Computed values

## Sr2Pt4AgSb3 [P-4m2], -1.5% [001] uniaxial strain
r2SCAN results
mean ε_trans: 0.702 %

## MgMn3SeTe3 [Amm2], keeping the MgZn3SeTe3 lattice
GAM results
calculated energy band gap: 0.7 eV

## Mg2RhCuO6 [R3], +3% [11-20] uniaxial strain, lateral dimensions fixed
r2SCAN results
remark: doubtful: the average over energy may be far from the value at the Fermi level itself, and can even change the other way
DOS within ~0.2 eV of E_F: 0.594 states/eV per atom

## MnPdS2 [R-3m]
MVS results
magnetic moment: 0.7 μB per atom

## Ni2AuSn4 [R-3m]
N12 results
DOS within ~0.2 eV of E_F: 0.381 states/eV per atom

## CaMnF6 [P312]
HSE06 results
magnetic moment: 0.4 μB per atom

## K2CrSi3O9 [P1]
PBE+U results
atomic volume: 15 Å^3/atom

## MgCd2Zn3S6 [P3m1], P3m1 chemical order, 7% hetero-pairs
PBEsol results
energy relative to the P3m1 ordering with 14% unlike pairs: -0.662 meV/atom

## CoNi4Ag3 [P4mm]
v2-sregTM results
magnetic moment: 0.5 μB per atom

## SrCu3InS4 [Ama2]
HSE06 results
calculated direct gap E_g,dir: 2.066 eV
optical transition energy (median): 6.261 eV

## α-tetrathiafulvalene (C6H4S4) [P21/c]
r2SCAN+D4 results
atomic volume: 14 Å^3/atom
experiment: volume 14.38 Å³/atom (290 K, diffraction)

## Ba2FeTaO6 [P4/mmm], -1.6% isotropic strain within the (001) plane
PBEsol+DMFT results
remark: not the ground state
largest screened d-shell local moment in the paramagnetic phase: 4.620 μB
instantaneous d-shell moment (maximum over sites): 4.659 μB

## Pd2NiSn [P4/mmm]
r2SCAN results
atomic volume: 15 Å^3/atom

## D019 Fe3Ga, +1.5% isotropic strain within the (0001) plane
PBEsol results
mean biaxial stress (tension positive): 5.165 GPa

## CuCr5Se8 [F-43m], +2.4% isotropic strain within the (001) plane
HSE06 results
maximum site-projected spin moment: 3.543 μB

## Sr2Ti2O5 [P4/mmm]
r2SCAN results
atomic volume: 13 Å^3/atom

## Mn5B3 [I4/mcm]
r2SCAN results
unit-cell parameter a: 5.373 Å
c lattice constant: 10.10 Å
D_calc: 6.992 g/cc
average nearest-neighbor distance: 2.079 Å

## Pb4STe3 [R-3m], -3% biaxial strain in the (0001) plane
PBEsol results
atomic volume: 30 Å^3/atom

## wurtzite GaP [P63mc]
r2SCAN results
remark: doubtful
electron effective mass m*: 0.19 m_e
experiment: GaP (F-43m): electron mass 0.334 m_e (n-type, cyclotron mass, B along [110], pulsed-field cyclotron resonance)

## TaMoCo5Rh [P4/mmm]
PBEsol+DMFT results
largest screened d-shell local moment in the paramagnetic phase: 0.297 μB
instantaneous d-shell moment (maximum over sites): 1.760 μB
mass enhancement factor: 1.516

## Pt3S5Se [R3]
TPSS results
remark: doubtful: it includes the strain energy of another functional's geometry
heat of formation: -0.3 eV per atom

## Y3NiZn2Al3 [P-62m]
WC results
remark: doubtful: it includes the strain energy of another functional's geometry
heat of formation: -0.6 eV per atom

## NaRuFeP2 [I-4m2]
WC results
heat of formation: -0.6 eV per atom

## LaAuSTe [R-3m]
r2SCAN+D3(BJ) results
heat of formation: -1.4 eV per atom